Computed values

Q: What does PBE give for CaMnN2 (P63/mmc)?
A: The cell volume per atom is 10.9 Å^3/atom.

Q: What does vdW-DF-C09 give for SnAuNi₂ (Cmcm, #63) (biaxial ε∥ = -1.2%, (001) plane)?
A: The D(E) averaged from about 0.2 eV below to about 0.2 eV above EF is 0.533 states/eV per atom.

Task: estimate the LDA result for Na₅RbS₆ (Amm2, #38).
Answer: crystal density 2.392 g/cc, nearest-neighbor distance averaged over all atoms 2.487 Å, lattice parameter a 5.230 Å, unit-cell parameter b 13.32 Å, lattice parameter c 7.824 Å and average of the 6 shortest interatomic distances from the Rb site 3.061 Å

Q: What does r2SCAN give for Zr₂LaNaO₆ (Pmma, #51) (Pmma ordering, 67% unlike pairs)?
A: The directionally averaged hole effective mass (harmonic mean) is 1.851 m0 and the ΔE relative to the Imm2 configuration is -10.14 meV/atom.

Q: What does PBE give for V₂NbTaO₁₀ (Pm, #6) (remark: doubtful: it includes the strain energy of another functional's geometry)?
A: The formation energy per atom is -2.39 eV atom⁻¹.

Q: What does SevenNet-l3i5 (machine-learned potential) give for antiperovskite Co₄N (+0.8% strain applied along the [111] axis)?
A: The cell volume per atom is 10.4 Å^3/atom.

Task: estimate the PBE+U result for Al₄Gd₂Ba₆O₁₅ (C2, #5).
Answer: cell volume per atom 16.3 Å^3/atom

Q: What does EAM (force field) give for Fe3Pt4Ni5 (Pmmm)?
A: The incompressibility is 193 GPa.

Task: estimate the PBE result for a sheet of ScInSb2S6 (remark: doubtful).
Answer: electron affinity χ 4.81 eV

Q: What does PBEsol give for AlNiCo (P3m1, #156)?
A: The magnetization M is 0.40 μ_B/atom.

Task: estimate the PBEsol result for alpha-PbO2-type SnO₂ (Pbcn, #60) (-2.25% [100] uniaxial strain, lateral dimensions fixed) (remark: without LO-TO splitting).
Answer: top zone-centre optical mode 738 cm⁻¹
Experiment gives unstrained SnO2 (rutile, P42/mnm) a highest zone-centre phonon of 779.5 cm⁻¹ (powder, 80 K, Raman spectroscopy).

Q: What does HSE06@PBE give for wurtzite CdS (P6₃mc, #186) (biaxial ε∥ = -0.8%, (0001) plane)?
A: The calculated lowest direct band-gap energy E_dir is 1.983 eV.
When unstrained CdS (P63mc) is measured, the band gap is 2.5 eV (298 K).

Q: What does PET-OMAD-S (machine-learned potential) give for InGaAsSb (Pmm2) (-1.5% biaxial strain in the (001) plane)?
A: The cell volume per atom is 28.0 Å^3/atom.

Task: estimate the MACE-MPA-0 (machine-learned potential) result for tetragonal BaO₂ (I4/mmm, #139).
Answer: c44 32.04 GPa, νH 0.298, speed of sound (longitudinal, polycrystalline) 5.026 km/s, transverse sound velocity vt of the polycrystalline aggregate 2.697 km/s and Debye temperature from elastic constants 345.9 K

Q: What does GFN1-xTB (tight binding) give for In2Ga3N5 (C2) (-2% uniaxial strain along [010])?
A: The strain energy per atom is 1.418 meV/atom and the σ (uniaxial, tension positive) is -1.572 GPa.

Task: estimate the RPBE result for Li2GaAlO4 (C2/m).
Answer: me* 0.44 m0

Q: What does LDA give for KCo2SbAs (I4mm) (-2.25% uniaxial strain along [001])?
A: The cell volume per atom is 19.4 Å^3/atom.

Task: estimate the r2SCAN result for Sn₄InCuAu₂ (P2/m, #10) (+1.5% strain applied along the [100] axis).
Answer: lattice parameter a 5.589 Å, unit-cell parameter b 4.318 Å, lattice parameter c 7.916 Å, crystal density 9.177 g/cc, nearest-neighbor distance averaged over all atoms 2.762 Å and shortest In–X distance (X in the first shell) 2.795 Å

Task: estimate the PBE result for TaSiC₂ (R3m, #160) (-0.8% strain applied along the [11̄00] axis).
Answer: cell volume per atom 12.4 Å^3/atom

Task: estimate the EAM (force field) result for CuAu₂Co (C2/m, #12).
Answer: cell volume per atom 14.4 Å^3/atom

Task: estimate the PBEsol result for HfFe3 (R-3m).
Answer: formation energy per atom -0.03 eV atom⁻¹

Q: What does rSCAN give for InZr₃Hf₂ (P6̄m2, #187)?
A: The calculated electronic band gap is 0.00 eV.

Task: estimate the GLLB-SC result for a sheet of PtSnSSe₃.
Answer: me* 0.49 m0

Q: What does PBE give for BaSrTi2O6 (Fm-3m) (-4.5% uniaxial strain along [111], other dimensions held)?
A: The directionally averaged hole effective mass (harmonic mean) is 1.107 m0.

Task: estimate the PET-MAD-S 1.6 (machine-learned potential) result for HgSn₂SeTe₂ (P3̄m1, #164) (biaxial ε∥ = -0.5%, (0001) plane).
Answer: strain energy per atom 0.294 meV/atom and average in-plane stress (σxx + σyy)/2 (tensile > 0) -0.328 GPa

Q: What does SevenNet-0 (machine-learned potential) give for a sheet of InGaSSe (+0.75% biaxial strain in its plane)?
A: The strain energy per atom is 0.750 meV/atom and the average in-plane stress σ2D (+ tensile, − compressive) is 0.487 N/m.

Task: estimate the PBEsol result for ordered In₀.₅Al₁.₅O₃ (R3, #146).
Answer: c13 111.7 GPa, c33 354.7 GPa, c44 105.1 GPa, νH 0.269, speed of sound (longitudinal, polycrystalline) 8.501 km/s and transverse sound velocity vt of the polycrystalline aggregate 4.776 km/s

Task: estimate the PBEsol result for C15 Ir₂La (+1.2% strain applied along the [110] axis).
Answer: strain energy per atom 1.686 meV/atom and σ (uniaxial, tension positive) 2.402 GPa

Q: What does r2SCAN give for Na2Zn2SiSe (P4mm) (+3% biaxial strain in the (001) plane)?
A: The calculated lowest direct band-gap energy E_dir is 0.636 eV.

Task: estimate the PBEsol result for Hf₃GeO₈ (Amm2, #38).
Answer: formation energy per atom -3.07 eV atom⁻¹

Q: What does r²SCAN+rVV10 give for Mg₄Sb₂Se (P4/mmm, #123)?
A: The D(E) averaged from about 0.2 eV below to about 0.2 eV above EF is 0.358 states/eV per atom.

Task: estimate the SevenNet-l3i5 (machine-learned potential) result for ordered Mg₀.₇₅Zn₀.₂₅F₂ (C2/m, #12).
Answer: cell volume per atom 11.5 Å^3/atom